DFT results

Compound & Symmetry & System & experimental value & Method & Result \\
\hline
IrTeBr & Pmmn, no. 59 & - & - & HSE & theoretical smallest direct gap 0.25 eV \\
Fe$_{2}$Mo$_{3}$O$_{12}$ & Imm2, no. 44 & - & Fe2Mo3O12 (monoclinic, P21/c): ordered moment = 4.34 μB (for Fe, 2 K, average over the Fe sites, powder neutron diffraction) & r2SCAN+U & maximum local magnetic moment 3.79 μB; net magnetization 0.00 T; ferromagnetic stabilization energy relative to the lowest competing magnetic order -3 meV per magnetic atom \\
TiNb2Sn & P42/mmc & - & - & r²SCAN & mean atomic volume 18.5 Å^3/atom \\
Li$_{3}$AlF$_{6}$ & R3, no. 146 & - & - & GGA-PBE & magnetic moment 0.00 μ_B/atom \\
K$_{2}$ZnSiO$_{4}$ & Pc, no. 7 & - & - & GGA-PBE & theoretical smallest direct gap 3.54 eV \\
CsSnI$_{2}$Cl & Cm, no. 8 & - & - & r²SCAN & formation energy -1.24 eV atom⁻¹ \\
Ti4CoC3 & P63/mmc & - & - & r²SCAN & theoretical density 5.30 g/cm³; decomposition energy (negative if stable) 118 meV/atom; E$_{coh}$ 6.52 eV atom⁻¹; electronic DOS g(E$_{F}$) 0.30 per eV per atom \\
ordered Mg$_{0.8}$Cd$_{0.2}$S & C2/m, no. 12 & - & - & r2SCAN+rVV10 & mean atomic volume 18.0 Å^3/atom \\
CrTiO$_{3}$ & R3c, no. 161 & - & - & r2SCAN+rVV10 & formation energy -2.79 eV atom⁻¹ \\
Y2Ni3Si6 & Cmmm & - & - & r²SCAN & mean atomic volume 15.2 Å^3/atom \\
CrO & Cmcm & start: HSE06 & - & G0W0 from HSE06 & G₀W₀(HSE06) fundamental gap 3.54 eV; spin-conserving E$_{g}$^dir (G0W0/HSE06) 4.29 eV; spin splitting of the conduction band edge (HSE06+G0W0) 0.00 eV; valence band edge spin splitting (HSE06+G0W0) 0.00 eV \\
Cu2GeSe3 & P31m & - & Cu2GeSe3 (Cc): formation enthalpy = -170 kJ/mol (at 298 K, by electromotive force measurements) & r²SCAN & formation energy -0.21 eV atom⁻¹ \\
Gd$_{6}$MgSb$_{2}$ & P$\bar{6}$2m, no. 189 & - & - & GGA-PBE & formation energy -0.55 eV atom⁻¹ \\
LiAl$_{2}$B$_{6}$ & R$\bar{3}$m, no. 166 & - & - & GGA-PBE & magnetic moment 0.00 μ_B/atom \\
MgSnO3 & R3c & - & MgSnO3 (phase not stated): optical gap = 3.38 eV (film, direct allowed, spray-deposited from 1:1 Mg:Sn solution, annealed at 500 C, Tauc plot) & HSE & theoretical bandgap energy 4.23 eV \\
Ba$_{2}$SrBr$_{6}$ & P$\bar{3}$, no. 147 & - & - & r2SCAN+rVV10 & formation energy -2.51 eV atom⁻¹ \\
NaLiS & P$\bar{6}$2m, no. 189 & - & - & HSE & theoretical bandgap energy 4.14 eV \\
CsAgTe & Cmcm & - & - & r2SCAN+rVV10 & formation energy -0.69 eV atom⁻¹ \\
C15 GdMg$_{2}$ & - & - & - & r²SCAN & shear modulus 23 GPa; modulus of elasticity 58 GPa \\
SrBCF & Cmce, no. 64 & - & - & r²SCAN & magnetic moment 0.00 μ_B/atom \\
FeF$_{2}$ & C2/m, no. 12 & - & - & r2SCAN+U & theoretical smallest direct gap 2.83 eV \\
Pd$_{3}$V$_{2}$F$_{12}$ & R$\bar{3}$, no. 148 & - & - & r2SCAN+U & mean atomic volume 13.1 Å^3/atom \\
HfMn3RuRh3 & R-3m & - & - & r²SCAN & magnetic moment 1.58 μ_B/atom \\
AgPd$_{2}$Br$_{5}$ & C2/c, no. 15 & - & - & HSE & theoretical bandgap energy 1.45 eV \\
Th$_{7}$C$_{5}$ & Immm, no. 71 & - & - & r²SCAN & shear modulus 34 GPa; modulus of elasticity 89 GPa \\
BaFe$_{2}$O$_{4}$ & I$\bar{4}$, no. 82 & - & - & r2SCAN+U & formation energy -2.10 eV atom⁻¹ \\
CoIrO$_{4}$ & P$\bar{4}$2$_{1}$m, no. 113 & - & - & GGA-PBE & magnetic moment 0.02 μ_B/atom \\
Tl$_{3}$OI & P6$_{3}$/mmc, no. 194 & - & - & HSE & theoretical bandgap energy 1.79 eV \\
Y$_{2}$Be$_{2}$O$_{5}$ & C2/c, no. 15 & - & - & HSE & theoretical bandgap energy 5.99 eV \\
Zr$_{2}$CoP & P2$_{1}$/m, no. 11 & - & - & r²SCAN & mean atomic volume 16.6 Å^3/atom \\
AgAuBr4 & I4/mcm & - & - & rev-vdW-DF2 & theoretical density 6.34 g/cm³; decomposition energy (negative if stable) 69 meV/atom \\
MnCo$_{3}$ & Fm$\bar{3}$m, no. 225 & - & Co0.75Mn0.25 (alloy, Fm-3m): saturation moment per atom = 0.5 μB (magnetisation) & r²SCAN & magnetic moment 2.27 μ_B/atom \\